CdI2-type Se2Sn | r2SCAN+rVV10 shifted to the HSE06 gap | static refractive index n(0): 3.06 | high-frequency dielectric constant: 9.38 | n at 589 nm: 3.79 | static electronic birefringence: 0.073 | 589 nm birefringence: 0.469 | E_onset (direct absorption, α = 1/μm): 1.86 eV [measured: refractive index = 3.26 (at 589 nm, middle principal value), electronic permittivity = 9.4 (along c), size of the birefringence = 0.38 (CdI2 type, single crystal, at 1000 nm)]
ordered Na0.5Li0.5YS2 [Imma, No. 74] | r2SCAN shifted to the HSE06 gap | static refractive index n(0): 2.25 | high-frequency dielectric constant: 5.05 | n at 589 nm: 2.35 | static electronic birefringence: 0.002 | 589 nm birefringence: 0.002 | Abbe number: 15
CaO4Zn3 [Amm2, No. 38] | r2SCAN shifted to the HSE06 gap | static refractive index n(0): 1.93 | high-frequency dielectric constant: 3.74 | n at 589 nm: 2.00 | static electronic birefringence: 0.037 | 589 nm birefringence: 0.038 | Abbe number: 14
B7FO13Zn3 [R3c, No. 161] | r2SCAN shifted to the HSE06 gap | static refractive index n(0): 1.65 | high-frequency dielectric constant: 2.73 | n at 589 nm: 1.67 | static electronic birefringence: 0.032 | 589 nm birefringence: 0.033 | Abbe number: 83
C12H16Cl3N8Ru [C2/c, No. 15] | r2SCAN+rVV10 shifted to the HSE06 gap | static refractive index n(0): 1.76 | high-frequency dielectric constant: 3.11 | n at 589 nm: 1.80 | static electronic birefringence: 0.013 | 589 nm birefringence: 0.030 | E_onset (direct absorption, α = 1/μm): 2.38 eV
Cl3CuH2O2Pb2 [I41/acd, No. 142] | r2SCAN shifted to the HSE06 gap with spin–orbit coupling | static refractive index n(0): 2.05 | high-frequency dielectric constant: 4.20 | n at 589 nm: 2.13 | static electronic birefringence: 0.008 | 589 nm birefringence: 0.012 | Abbe number: 17
C3H5N7O7 [Pc, No. 7] | r2SCAN+rVV10 shifted to the HSE06 gap | static refractive index n(0): 1.83 | high-frequency dielectric constant: 3.35 | n at 589 nm: 1.90 | static electronic birefringence: 0.312 | 589 nm birefringence: 0.339 | Abbe number: 14
AcBrO8Tc2 [C2/m, No. 12] | r2SCAN shifted to the HSE06 gap | static refractive index n(0): 1.92 | high-frequency dielectric constant: 3.70 | n at 589 nm: 2.01 | static electronic birefringence: 0.051 | 589 nm birefringence: 0.046 | Abbe number: 13
BCsN2Na2 [I4/mmm, No. 139] | r2SCAN shifted to the HSE06 gap | static refractive index n(0): 1.87 | high-frequency dielectric constant: 3.49 | n at 589 nm: 1.92 | static electronic birefringence: 0.144 | 589 nm birefringence: 0.155 | Abbe number: 26
C4H5ErN2O7S [P21/c] | r2SCAN+rVV10 shifted to the HSE06 gap | static refractive index n(0): 1.72 | high-frequency dielectric constant: 2.95 | n at 589 nm: 1.75 | static electronic birefringence: 0.193 | 589 nm birefringence: 0.216 | Abbe number: 37
C5H10BrN3O [P-1] | r2SCAN+rVV10 shifted to the HSE06 gap | static refractive index n(0): 1.77 | high-frequency dielectric constant: 3.13 | n at 589 nm: 1.83 | static electronic birefringence: 0.363 | 589 nm birefringence: 0.445 | Abbe number: 16
O10Rb4U3 [Cmmm, No. 65] | r2SCAN+U shifted to the HSE06 gap | static refractive index n(0): 1.96 | high-frequency dielectric constant: 3.85 | n at 589 nm: 2.01 | static electronic birefringence: 0.021 | 589 nm birefringence: 0.016 | Abbe number: 26
Sc3AlTe6 [Cmc21] | r2SCAN+rVV10 shifted to the HSE06 gap | static refractive index n(0): 3.21 | high-frequency dielectric constant: 10.3 | n at 589 nm: 3.93 | static electronic birefringence: 0.082 | 589 nm birefringence: 0.196 | E_onset (direct absorption, α = 1/μm): 1.62 eV
Cu2MoO7Se [P21/c, No. 14] | r2SCAN+rVV10 shifted to the HSE06 gap | static refractive index n(0): 2.04 | high-frequency dielectric constant: 4.15 | n at 589 nm: 2.10 | static electronic birefringence: 0.165 | 589 nm birefringence: 0.189 | Abbe number: 21
CdGeS4Tl2 [I-42m, No. 121] | r2SCAN+rVV10 shifted to the HSE06 gap | static refractive index n(0): 2.68 | high-frequency dielectric constant: 7.21 | n at 589 nm: 2.95 | static electronic birefringence: 0.140 | 589 nm birefringence: 0.142 | E_onset (direct absorption, α = 1/μm): 2.60 eV
CdO [I4/m, No. 87] | r2SCAN shifted to the HSE06 gap | static refractive index n(0): 2.02 | high-frequency dielectric constant: 4.09 | n at 589 nm: 2.27 | static electronic birefringence: 0.022 | 589 nm birefringence: 0.207 | E_onset (direct absorption, α = 1/μm): 1.63 eV [measured: CdO (Fm-3m): electronic permittivity = 5.9; CdO (rock salt): refractive index = 2.49]